Simulation summary

| Crystal | Symmetry | measured | Theory | Result |
|---|---|---|---|---|
| KAuSe | Cmcm | - | HSE | theoretical least direct gap 3.08 eV |
| Li4ICl3 | Pm-3m | - | HSE | theoretical least direct gap 6.58 eV; theoretical band gap with spin-orbit coupling 6.33 eV |
| fluorite CdF2 | Fm-3m | smallest direct gap = 8.7 eV | HSE | theoretical least direct gap 5.83 eV |
| wurtz-stannite Li2CdGeS4 | - | band gap = 3.15 eV | HSE | theoretical least direct gap 3.46 eV |
| zircon ThGeO4 | - | - | r²SCAN | theoretical least direct gap 4.88 eV |
| K5Au2AsO4 | P-42m | - | HSE | theoretical least direct gap 1.33 eV |
| ZnAu2SiSe4 | I-4 | - | HSE | theoretical least direct gap 0.88 eV |
| BeP2 | I4_1/amd | BeP2 (phase not stated): density = 2.49 g/cm³ | HSE | theoretical least direct gap 0.40 eV; density 2.53 g/cm³; energy above competing phases 63 meV/atom |
| SnCl2 | P-3m1 | SnCl2 (Pnma): band gap = 3.9 eV (300 K, diffuse reflectance) | HSE | theoretical least direct gap 3.37 eV |
| In3AlSe4 | R3m | - | HSE | theoretical least direct gap 1.42 eV |
| AgScSe2 | R-3m | - | HSE | theoretical least direct gap 2.50 eV |
| KNa(IO3)2 | P21/c | - | r²SCAN | theoretical least direct gap 4.48 eV |
| Na2BiSbO6 | R3 | - | HSE | theoretical least direct gap 3.26 eV |
| K2CrAs | Cmcm | - | r2SCAN+rVV10 | theoretical least direct gap 0.88 eV |
| g-C3N4 | P-6m2 | - | HSE | theoretical least direct gap 2.97 eV |
| Na3AcI6 | C2 | - | HSE | theoretical least direct gap 4.73 eV |